First-principles data

Within r2SCAN, ordered W0.2Mo0.8 [C2/m] is found to have an atomic volume of 15.7 Å³ per atom. The (11-20) surface of scandium titanium tin oxide Sc4Ti3SnO14 [R-3m] was studied in r2SCAN (remark: perhaps lowered by a distortion), where its surface energy γ equals 1.17 J/m2. AuIn32As7P24 [Cmm2] was studied in r2SCAN+rVV10, where its bulk elastic modulus equals 66 GPa. Within r2SCAN, InGa3O6 [Cm] is found to have an atomic volume of 11.4 Å³ per atom. Within r2SCAN, an isolated Sc impurity in titanium silicide Ti5Si4 [P4_12_12] is found to have a solution energy of Sc of -1.10 eV, a solution enthalpy ΔH_sol of Sc at the solid solubility limit of 0.14 eV and a Sc solute misfit volume ΔV of 5.7 Å3. Within r2SCAN, Zr35Ti36IrAl36 [R-3m] is found to have an E_f of -0.37 eV atom⁻¹. Within r2SCAN+rVV10, Y4Mg3Zn [P4/mmm] is found to have a total magnetic moment per atom of 0.05 μB per atom. Within r2SCAN+rVV10, LiSr4Ag3 [Pmm2] is found to have a shear modulus of 12 GPa and a Young's modulus (Y) of 32 GPa. YTeF [Cmcm] was studied in r2SCAN, where its theoretical bandgap equals 1.74 eV. Within r2SCAN+rVV10, the zinc phosphide ZnP [Pbca] is found to have an E_f of -0.25 eV atom⁻¹. the neodymium selenide Nd7Se8 [Fm-3m] was studied in r2SCAN+rVV10, where its bulk elastic modulus equals 69 GPa. ordered ZnSiSb1.9375As0.0625 [C2] was studied in HSEsol, where its theoretical bandgap equals 1.08 eV. Within r2SCAN, intermetallic HfPd [Cmcm] is found to have a shear modulus of 35 GPa and a Young's modulus (Y) of 97 GPa. A bromine interstitial defect (Br_i) in intermetallic Co14Ni [P4_2/mnm] was studied in r2SCAN (remark: with one Co atom pushed out of its site, with the framework broken), where its E_bind (single Br interstitial) equals -4.72 eV. Experimentally, Ba8Co7O21 (Fdd2) has a volume of 13.84 Å³/atom (diffraction). Within r2SCAN+U, the barium cobalt oxide Ba8Co7O21 [Cc] is found to have an atomic volume of 14.2 Å³ per atom. Within r2SCAN, intermetallic Pu2In3Bi3 [Pmmm] is found to have an atomic volume of 27.7 Å³ per atom.